Computed values

crystal, symmetry, system, theory, remark, result, experiment
Ba2Sc2O5, P4/mmm, at 9 GPa, DFT-PBEsol, doubtful, hole effective mass (harmonic mean over directions) 1.058 m_e, -
YFeC2, Amm2, -, SevenNet-0 (machine-learned potential), -, ΔHf -0.35 eV atom⁻¹, -
Sr2Pt3AuGa4, P-4m2, -1% biaxial strain in the (001) plane, DFT-r2SCAN, -, out-of-plane strain normal to (001) 1.484 %, -
Hf3FeIr2, P4/mmm, -, PBEsol+DMFT, -, long-time d-shell moment in the paramagnet (maximum over sites) 0.811 μ_B; largest instantaneous d-shell magnetic moment 1.821 μ_B; quasiparticle mass enhancement 1/Z 1.629, -
Hf4Co2NiPt, Pmm2, -, GAM, -, density of states within about 0.4 eV of the Fermi energy 0.755 states/eV per atom, -
Ti5TaSb2, P-4m2, "ε = +2% along [001], all other strain components zero", MACE-MPA-0 (machine-learned potential), -, E_strain 5.301 meV/atom; longitudinal stress in uniaxial tension (+) or compression (−) 4.697 GPa, -
GeO, -, sheet, DFT-HSE06, -, valence band maximum below the vacuum level 6.24 eV, -
C6H6ClN, P21/m, -, rVV10, -, ΔHf -0.14 eV atom⁻¹, -
Sc3Ti5N8, R-3m, +1% strain applied along the [1-100] axis, MACE-MPA-0 (machine-learned potential), -, mean atomic volume 10.3 A^3/atom, -
Sn2As2Se5, P-3m1, -, HSE03, -, calculated lowest direct bandgap 0.512 eV, -
LaNiO3, Imma, -1.5% biaxial strain in the (001) plane, PET-OMat-S (machine-learned potential), -, mean atomic volume 11.5 A^3/atom, unstrained LaNiO3 (R-3c): volume = 11.25 Å³/atom (diffraction)
HgAlGaSe2Te2, C2, -, DFT-PBEsol, -, hole effective mass (harmonic mean over directions) 0.216 m_e, -
TaFe6Ga, P4/mmm, +1.5% strain applied along the [001] axis, DFT-PBEsol, -, avg. transverse strain εT -0.567 %, -
SnTeS4, P-1, -0.5% isotropic strain within the (100) plane, HSE06+D3(BJ), -, calculated energy band gap 1.47 eV, -
InAl6P7, R3m, +2% strain applied along the [11-20] axis, DFT-HSE06, -, lattice constant a 3.910 Å; lattice parameter c 66.89 Å; volumetric mass density 2.741 g/cm^3; mean nearest-neighbor separation 2.376 Å; shortest bond length from Al to its first coordination sphere 2.353 Å; maximum first-shell Al–neighbour separation r_max 2.402 Å, -
Fe6IrPtAl8, I4/mmm, -, DFT-PBEsol, -, mean atomic volume 12.1 A^3/atom, -
YCu2O4, I41/a, +3% isotropic strain within the (001) plane, SevenNet-0 (machine-learned potential), -, E_strain 14.25 meV/atom; avg. in-plane stress (+ = tension) 6.518 GPa, -
TiMo2S8, P-3m1, at 2 GPa, r2SCAN+D3(BJ), -, relative volume change -6.810 %, -
Cu5Au5Sn2, P2, P = 2.5 GPa, SevenNet-l3i5 (machine-learned potential), -, mean atomic volume 16.1 A^3/atom, -
Cu2CrGaO4, P-3m1, "spiral magnetic structure, 120° turn angle", BLYP, -, maximum spin magnetic moment on a single atom 2.332 μ_B; energy relative to the ferromagnetically initialized state -31.75 meV per Cr atom, -
CaIn2Sb, P4/mmm, P = 1.5 GPa, HISS, -, density of states within about 0.2 eV of the Fermi energy 0.393 states/eV per atom; average electron speed at the Fermi level 7.984 10⁵ m/s, -
PbRu2S6, P-31m, -, SevenNet-l3i5 (machine-learned potential), -, mean atomic volume 19.3 A^3/atom, -
Lu2Co3NiSi4, Ibam, "25% unlike-species pairs, Ibam ordering", DFT-HSE06, -, calculated energy band gap 0.00 eV, -
La4Al3InO12, P-1, -, MACE-MPA-0 (machine-learned potential), -, ΔHf -3.23 eV atom⁻¹, -
ZnMoO4, Cmcm, -, PET-OMat-S (machine-learned potential), -, mean atomic volume 13.8 A^3/atom, ZnMoO4 (P-1): volume = 14.27 Å³/atom (diffraction)
Hg3Zn4S5Se2, R3m, -, DFT-r2SCAN, -, mean atomic volume 23.1 A^3/atom, -
Sc3RuIr2Al3, P-62m, -1.2% strain applied along the [0001] axis, MACE-MPA-0 (machine-learned potential), -, mean atomic volume 16.5 A^3/atom, -
Ti6CrSb2, Amm2, P = 12 GPa, DFT-PBEsol, -, mean atomic volume 15.8 A^3/atom, -
SnSSe, P63mc, +2% isotropic strain within the (0001) plane, DFT (LDA), -, E_strain 7.819 meV/atom; avg. in-plane stress (+ = tension) 2.607 GPa, -
Sr2MgIn3, Cm, -, r2SCAN+rVV10, -, ΔHf -0.52 eV atom⁻¹, -
K2TeI6, R-3, -, DFT (LDA), -, calculated lowest direct bandgap 1.670 eV, -
CoTi2Si2, C2/m, -, DFT-r2SCAN, -, density of states within about 0.2 eV of the Fermi energy 0.723 states/eV per atom, -